First-principles data

| compound | space group | system | functional | remark | result | observed |
|---|---|---|---|---|---|---|
| orthorhombic RbAgB2F8 | No. 38 | - | r²SCAN | - | max. Γ phonon freq. (computed cell) 1079 cm^-1 | - |
| cubic AgI | No. 225 | calcium substituting for silver, on 1 of 16 sublattice sites | LDA | - | calculated largest E_g near the Fermi energy 0.228 eV; calculated gap between the highest occupied and lowest unoccupied levels 0.000 eV | undoped AgI (P63mc): band gap = 2.8 eV |
| rock-salt PbSe | No. 225 | (001)-oriented surface, thickness t = 9.3 Å | PBE | - | electron affinity 3.74 eV | PbSe (Fm-3m): electron affinity = 4.2 eV |
| cubic TiH | No. 225 | neutral hydrogen-site vacancy, supercell size: 54 atoms | rSCAN | - | average DOS within approximately ±0.4 eV of the Fermi level 0.778 states/eV per atom | - |
| GeI2 | R-3m | sheet, 2 layers | PBE0@PBE | - | valence band maximum below the vacuum level 6.53 eV | - |
| rhombohedral BiSbTe3 | No. 160 | 2D form, 2-layer | PBE+D3(BJ) | doubtful | valence band maximum below the vacuum level 4.86 eV | - |
| rhombohedral PtTe | No. 166 | antimony substituting for tellurium, 25% Sb doping | PBE+D3(BJ) | - | a 3.962 Å; c-axis length 19.61 Å; average bond length at the dopant site (3 nearest neighbors) 2.598 Å; relative variation of the volume per atom -0.489 % | - |
| HfTe5 | - | 2D form | RPBE | doubtful: the k-points may have missed a band edge, or a crossing of bands | electron affinity 4.23 eV | - |
| AlAs | - | (110)-oriented film, ≈12 Å thick, As → Sb substitution at the outermost As sites | LDA | - | electron affinity 4.48 eV | - |
| rhombohedral InGaS3 | No. 161 | - | PET-OMAD-S (machine-learned potential) | - | elastic stiffness constant C44 15.43 GPa; Voigt-Reuss-Hill Poisson ratio ν_VRH 0.353; v_L (polycrystal) 4.932 km/s; transverse sound velocity v_t of the polycrystalline aggregate 2.351 km/s; θ_D from elastic constants 290.5 K | - |
| orthorhombic NaLiAl2Se4 | No. 20 | neutral sodium-site vacancy, 32-atom supercell, elemental reference states | r2SCAN+D3(BJ) | - | formation energy E_f 3.53 eV | - |
| cubic Li2AgSn | No. 225 | neutral silver-site vacancy, 32-atom supercell, elemental reference states | PBEsol+D3(BJ) | doubtful: it includes the strain energy of another functional's geometry | formation energy E_f 0.95 eV | - |
| tetragonal ordered Ba0.5Sr0.5O | No. 123 | (110)-oriented surface, thickness t = 8.2 Å | WC | doubtful | calculated minimum direct energy gap 2.395 eV | - |
| rhombohedral Ca3As2O8 | No. 166 | - | SevenNet-l3i5 (machine-learned potential) | - | average volume per atom 13.1 Å^3/atom | - |
| monoclinic LiSbSe2 | No. 8 | - | PET-MAD-S 1.6 (machine-learned potential) | - | average volume per atom 24.4 Å^3/atom | - |
| GeBi2Te4 | - | neutral germanium-site vacancy in a sheet, supercell of 28 atoms at an in-plane biaxial strain of +1% | PBE | doubtful | workfunction 5.19 eV | - |
| B1 ZrN | - | (001)-oriented surface, thickness t = 9.1 Å | r²SCAN | - | nearest-neighbor distance averaged over all atoms 2.213 Å; geometric slab thickness excluding atomic radii 6.936 Å; minimum distance between any two atoms 2.130 Å | - |
| Ta3N5 | Cmcm | (010) surface, 10.2 Å film | WC | - | valence band maximum below the vacuum level 6.02 eV | Ta3N5 (orthorhombic, Cmcm): ionisation energy = 6.2 eV (nanostructure, UPS) |
| purple plague (AuAl2) | No. 225 | - | PBE | - | a 6.057 Å; mass density 7.499 g/cm³; nearest-neighbor distance averaged over all atoms 2.623 Å; minimum distance between any two atoms 2.623 Å | a = 6.01 Å (fluorite type), density = 7.71 g/cm³ (fcc, X-ray density from lattice constant) |
| orthorhombic CV2 | - | - | PBEsol | - | average volume per atom 10.6 Å^3/atom | volume = 10.99 Å³/atom (diffraction) |
| orthorhombic B3N2P | No. 44 | (100)-oriented surface, thickness t = 4.1 Å | HSE06@PBE | - | calculated minimum direct energy gap 1.195 eV | - |
| Sn2S3Se | Cm | sheet, 1 layer | LDA | doubtful | electron affinity 5.35 eV | - |
| rhombohedral CaGa2As2 | No. 166 | (11-20)-oriented surface, thickness t = 4.0 Å | HSE06 | - | calculated minimum direct energy gap 1.709 eV | - |
| trigonal SnSi2 | No. 156 | (11-20)-oriented surface, 4.1-Å-thick slab passivated with hydrogen | HSE06@PBE | - | valence band maximum below the vacuum level 5.40 eV | - |